Computed values

Sc6Mn2Bi (Immm)
functional: r2SCAN
volume per atom: 22 Å³/atom

CoNiRh (No. 107)
functional: r2SCAN
volume per atom: 12 Å³/atom

Mg2NiRhP2 (Ibam)
functional: r2SCAN
volume per atom: 15 Å³/atom

Co3Ni2Ir2 (C2/m)
functional: r2SCAN
volume per atom: 12 Å³/atom

SmFeSi (P4/nmm)
functional: r2SCAN
volume per atom: 19 Å³/atom

LiBa2TcH6 (No. 164)
functional: r2SCAN
volume per atom: 13 Å³/atom

SmRh2Ge2 (No. 139)
functional: r2SCAN
volume per atom: 18 Å³/atom

C18H12F4MnN2O6 (P-1)
functional: r2SCAN+rVV10
volume per atom: 10 Å³/atom
lab value: volume 10.73 Å³/atom (291 K, diffraction)

Na3Cd2SbO6 (No. 12)
functional: r2SCAN
volume per atom: 13 Å³/atom

Li3USn2Se6 (C2/m)
functional: r2SCAN
volume per atom: 24 Å³/atom

Pt3Cu2Ag (P-3m1)
functional: r2SCAN
volume per atom: 14 Å³/atom

PdSi64 (No. 166)
functional: r2SCAN
volume per atom: 20 Å³/atom

InSnBi (F-43m)
functional: r2SCAN+rVV10
volume per atom: 33 Å³/atom

Y2Ti4Al3C3 (No. 15)
functional: r2SCAN
volume per atom: 16 Å³/atom

La4Ag3Au (No. 6)
functional: r2SCAN
volume per atom: 28 Å³/atom

La3UO7 (No. 63)
functional: r2SCAN+U
volume per atom: 16 Å³/atom

C7H7N3O6 (P-1)
functional: r2SCAN+rVV10
volume per atom: 9 Å³/atom
lab value: volume 9.99 Å³/atom (293 K, diffraction)

Ba5Y8Ni4O21 (I4/m)
functional: r2SCAN+U
volume per atom: 14 Å³/atom

Ti2TaTe6 (No. 12)
functional: r2SCAN+rVV10
volume per atom: 27 Å³/atom

Mg14SiBi (No. 38)
functional: r2SCAN
volume per atom: 22 Å³/atom

Ce3NiPt2InSn2 (No. 38)
functional: r2SCAN
volume per atom: 23 Å³/atom

YMg14Sb (No. 38)
functional: r2SCAN
volume per atom: 23 Å³/atom

Ba2AlCr2F11 (No. 145)
functional: r2SCAN+U
volume per atom: 14 Å³/atom

V2Ru3As2 (No. 160)
functional: r2SCAN
volume per atom: 15 Å³/atom

YSbTe (No. 62)
functional: r2SCAN+rVV10
volume per atom: 28 Å³/atom

BaRh2Sn (No. 166)
functional: r2SCAN
volume per atom: 25 Å³/atom

TbRuGe (No. 62)
functional: r2SCAN
volume per atom: 19 Å³/atom

CaHgCdF6 (No. 102)
functional: r2SCAN
volume per atom: 16 Å³/atom

TiVCr (No. 38)
functional: r2SCAN
volume per atom: 14 Å³/atom

C17H16N2S3 (No. 2)
functional: r2SCAN+rVV10
volume per atom: 10 Å³/atom

Tl3Ce2MnS6 (No. 12)
functional: r2SCAN+rVV10
volume per atom: 26 Å³/atom

K3LaAc2S6 (No. 12)
functional: r2SCAN+rVV10
volume per atom: 30 Å³/atom